Crystal	Symmetry	System	measured	Method	Remark	Result
B2 CuPd	-	-1.5% (111) biaxial strain, out-of-plane dimension fixed	-	DFT (PBEsol)	-	wavenumber of the lowest-lying optical phonon at the Brillouin zone centre (negative if imaginary) 227.9 cm⁻¹
tetragonal AgRuScY	P4mm	-	-	hybrid DFT (HSE06)	-	wavenumber of the lowest-lying optical phonon at the Brillouin zone centre (negative if imaginary) 91.43 cm⁻¹
cubic AlK2NaF6	Fm-3m	-	refractive index = 1.376 (at 589 nm)	DFT (PBEsol)	-	wavenumber of the lowest-lying optical phonon at the Brillouin zone centre (negative if imaginary) 39.68 cm⁻¹; average high-frequency dielectric constant 2.024; long-wavelength index of refraction (isotropic average) 1.423; linear birefringence (e-ray index minus o-ray index) 0.000
tetragonal Zr4N3	I4/mmm	-	-	PET-MAD-S 1.6 (machine-learned potential)	-	wavenumber of the lowest-lying optical phonon at the Brillouin zone centre (negative if imaginary) 182.3 cm⁻¹
RbAgBr2	R-3m	-	-	DFT (PBEsol)	-	wavenumber of the lowest-lying optical phonon at the Brillouin zone centre (negative if imaginary) 57.41 cm⁻¹; average high-frequency dielectric constant 3.857; long-wavelength index of refraction (isotropic average) 1.964; linear birefringence (e-ray index minus o-ray index) -0.116
B4 magnesium selenide	-	under uniaxial strain of +0.75% in the [1-100] direction	-	DFT (PBEsol)	-	wavenumber of the lowest-lying optical phonon at the Brillouin zone centre (negative if imaginary) 54.00 cm⁻¹
trigonal Al2In2NAs3	P3m1	-	-	PET-MAD-S 1.6 (machine-learned potential)	-	wavenumber of the lowest-lying optical phonon at the Brillouin zone centre (negative if imaginary) 47.03 cm⁻¹
orthorhombic PtTa	Pmma	under uniaxial strain of +1% in the [001] direction	-	DFT (PBEsol)	-	wavenumber of the lowest-lying optical phonon at the Brillouin zone centre (negative if imaginary) 67.22 cm⁻¹
monoclinic Zn2Hg2Se3Te	Cm	+2.4% (001) biaxial strain, out-of-plane dimension fixed	-	PET-MAD-S 1.6 (machine-learned potential)	-	wavenumber of the lowest-lying optical phonon at the Brillouin zone centre (negative if imaginary) 22.66 cm⁻¹
monoclinic ScInGe2O7	C2	lattice parameters set to YScGe2O7 values	-	DFT (PBEsol)	-	wavenumber of the lowest-lying optical phonon at the Brillouin zone centre (negative if imaginary) 61.36 cm⁻¹; average high-frequency dielectric constant 4.001; long-wavelength index of refraction (isotropic average) 2.000
monoclinic AgRbSb2S4	C2	lattice parameters set to RbKSb2S4 values	-	DFT (PBEsol)	doubtful: a control may not isolate what it is meant to, or may not be quite as described	wavenumber of the lowest-lying optical phonon at the Brillouin zone centre (negative if imaginary) -78.31 cm⁻¹
monoclinic HgCd2MgS4	Pm	-	-	DFT (PBEsol)	-	wavenumber of the lowest-lying optical phonon at the Brillouin zone centre (negative if imaginary) 29.74 cm⁻¹
tetragonal PbSn2Si	I-42d	-	-	DFT (r2SCAN)	-	wavenumber of the lowest-lying optical phonon at the Brillouin zone centre (negative if imaginary) 34.75 cm⁻¹
orthorhombic AgNa2Cl3	Immm	+1% (001) biaxial strain	-	PET-OMat-S+D3(BJ) (machine-learned potential)	-	wavenumber of the lowest-lying optical phonon at the Brillouin zone centre (negative if imaginary) 53.17 cm⁻¹
Ti3S2Se4	P3m1	-0.5% biaxial strain in the (0001) plane	-	rVV10	-	wavenumber of the lowest-lying optical phonon at the Brillouin zone centre (negative if imaginary) 24.91 cm⁻¹
tetragonal barium metaantimonate	P4/mmm	-	-	DFT (PBEsol)	-	wavenumber of the lowest-lying optical phonon at the Brillouin zone centre (negative if imaginary) 108.5 cm⁻¹
rhombohedral GaIn3ScN5	R3m	-1.5% (0001) biaxial strain	-	hybrid DFT (HSE06)	-	wavenumber of the lowest-lying optical phonon at the Brillouin zone centre (negative if imaginary) 51.57 cm⁻¹
Ta3NbS8	R-3m	-	-	rVV10	-	wavenumber of the lowest-lying optical phonon at the Brillouin zone centre (negative if imaginary) 78.91 cm⁻¹
tetragonal Al5N4As	I-4m2	-	-	DFT (PBEsol)	-	wavenumber of the lowest-lying optical phonon at the Brillouin zone centre (negative if imaginary) 96.19 cm⁻¹
tetragonal VTlCs2Se4	I-42m	-	-	DFT (PBEsol)	-	wavenumber of the lowest-lying optical phonon at the Brillouin zone centre (negative if imaginary) 31.55 cm⁻¹; average high-frequency dielectric constant 5.994; long-wavelength index of refraction (isotropic average) 2.448
orthorhombic Ni2Sc2Ge	Immm	+3% (010) biaxial strain	-	DFT (r2SCAN)	-	wavenumber of the lowest-lying optical phonon at the Brillouin zone centre (negative if imaginary) 117.8 cm⁻¹
rhombohedral ScAsS3	R3c	-	-	DFT (r2SCAN)	-	wavenumber of the lowest-lying optical phonon at the Brillouin zone centre (negative if imaginary) 68.75 cm⁻¹; average high-frequency dielectric constant 6.775; long-wavelength index of refraction (isotropic average) 2.603
tetragonal magnesia	P4_2/mnm	-	MgO (fcc, Fm-3m): refractive index = 1.736 (at 589 nm); MgO (phase not stated): electronic permittivity = 2.95 (square of refractive index, labelled sodium D line)	SOGGA	-	wavenumber of the lowest-lying optical phonon at the Brillouin zone centre (negative if imaginary) 101.4 cm⁻¹; average high-frequency dielectric constant 2.984; long-wavelength index of refraction (isotropic average) 1.727; linear birefringence (e-ray index minus o-ray index) -0.019
rhombohedral elemental fluorine	R-3m	under 6 GPa pressure	-	r2SCAN+D3(BJ)	-	wavenumber of the lowest-lying optical phonon at the Brillouin zone centre (negative if imaginary) -43.68 cm⁻¹
tetragonal vanadium digermanide	I4/mmm	[001], [110] shear strain component = +5.4%	-	HSE12s+SOC	-	wavenumber of the lowest-lying optical phonon at the Brillouin zone centre (negative if imaginary) 165.4 cm⁻¹
RbAlSi	P-6m2	-	-	DFT (r2SCAN)	-	wavenumber of the lowest-lying optical phonon at the Brillouin zone centre (negative if imaginary) 82.15 cm⁻¹
rhombohedral Mo2Si3C5	R3m	under uniaxial strain of -0.5% in the [0001] direction	-	SevenNet-l3i5 (machine-learned potential)	-	wavenumber of the lowest-lying optical phonon at the Brillouin zone centre (negative if imaginary) 60.42 cm⁻¹
rhombohedral In2YKBr6	R3	-	-	PET-OMat-S (machine-learned potential)	-	wavenumber of the lowest-lying optical phonon at the Brillouin zone centre (negative if imaginary) 33.77 cm⁻¹
tetragonal Ti5Ta3	P4/mmm	-	-	DFT (PBEsol)	doubtful: it relaxed to a cell whose proportions differ from the given one's by over 8%	wavenumber of the lowest-lying optical phonon at the Brillouin zone centre (negative if imaginary) 48.80 cm⁻¹
rhombohedral SnBaNa2Br6	R3	-	-	DFT (r2SCAN)	-	wavenumber of the lowest-lying optical phonon at the Brillouin zone centre (negative if imaginary) 43.18 cm⁻¹; average high-frequency dielectric constant 3.343; long-wavelength index of refraction (isotropic average) 1.829; linear birefringence (e-ray index minus o-ray index) -0.018
tetragonal Zn2SbBr	P-4m2	-	-	DFT (PBEsol)	-	wavenumber of the lowest-lying optical phonon at the Brillouin zone centre (negative if imaginary) 49.67 cm⁻¹
HfCuGa5	P4/mmm	-	-	DFT (PBEsol)	-	wavenumber of the lowest-lying optical phonon at the Brillouin zone centre (negative if imaginary) 76.83 cm⁻¹; 300 K lattice-scattering resistivity in the basal plane 23.11 μΩ·cm; phonon-limited resistivity along the c axis at 300 K 25.06 μΩ·cm; electron-phonon coupling strength λ 0.731; electron mean free path (EMFP) at 300 K 5.053 nm